| formula | symmetry | system | method | remark | calculated smallest direct gap [eV] | measured |
|---|---|---|---|---|---|---|
| B4N3As | Pmm2 | fixed B4N3P cell | HSE06 | doubtful: the step to a band edge, which was taken from another method's bands, may not hold here | 1.170 | - |
| eskolaite (chromium sesquioxide) | - | - | BLYP | - | 1.622 | Cr2O3 (corundum, R-3c): smallest direct gap 3.2 eV (film, 300 K, UV-Vis-IR absorption) |
| cubic lead(II) zirconate | - | - | vdW-DF | - | 2.571 | - |
| WS2 | P63/mmc | on the lattice of WSe2 | HSE06@PBE | - | 1.817 | unstrained WS2 (P63/mmc): smallest direct gap 2.0 eV (300 K, A exciton transition energy, exciton binding not added) |
| BaAl2ZrO6 | P4/mmm | - | PBE | - | 2.128 | - |
| spinel In2CdS4 | - | - | PBE | - | 1.662 | smallest direct gap 2.62 eV (300 K, absorption) |
| Ba2SiN2Cl2 | C2/m | fixed Sr2SiN2Cl2 cell | HSE06 | - | 4.511 | - |
| MgInS2I | P2/m | - | PBEsol | - | 1.330 | - |
| hexagonal lanthanum sesquioxide | - | - | GW (G0W0@PBE) | - | 5.798 | La2O3 (C-form, Ia-3): optical gap 5.6 eV (film, onset of strong absorption, UV absorption edge) |
| vacancy-ordered double perovskite cesium titanium(IV) chloride | - | - | HSE06 | - | 3.638 | - |
| SnSi3O8 | P2/m | - | PBE+D3(BJ) | - | 2.870 | - |
| MgZn2O3 | Cm | - | HSE06@PBE | - | 3.389 | MgZn2O3 (alloy, P63mc): band gap 3.99 eV (film, optical transmission) |
| BaPbSr2Hf4O12 | I4/mmm | - | PBE0@PBE | - | 6.035 | - |
| Ca3Sc2N4 | C2/c | - | GLLB-SC | - | 4.537 | - |
| silver fluoborate (AgBF4) | Cmcm | - | LAK | - | 3.514 | - |
| ditantalum pentoxide (Ta2O5) | I4/mmm | 2 GPa | GLLB-SC | - | 3.846 | Ta2O5 (Amm2) at ambient pressure: band gap 4.0 eV (powder, diffuse reflectance) |
| Mg2Br3I | P3m1 | +1.5% uniaxial strain along [11-20] | HSE06@PBE | - | 3.925 | - |
| cubic perovskite lead(II) titanate | - | - | r2SCAN0 | - | 3.754 | - |
| Be2Zn2STe3 | Cm | biaxially strained by +1% in the (001) plane | HSE06@PBE | - | 2.138 | - |
| YSc2AlN4 | I4/mmm | 6 GPa | WC | - | 0.258 | - |
| Cs4InVP4 | I222 | sheared by +2.25% between the [010] and [100] axes | PBEsol | - | 0.197 | - |
| Sn5Ge3O8 | Cm | 1.5 GPa | HSE06@PBE | - | 2.273 | - |
| InGaAlAs3 | P3m1 | - | PBEsol | doubtful: the gap is so narrow that the bands may be crossed or inverted | 0.105 | - |
| Li6Hf2O7 | C2/c | - | HSE06@PBE | - | 5.941 | - |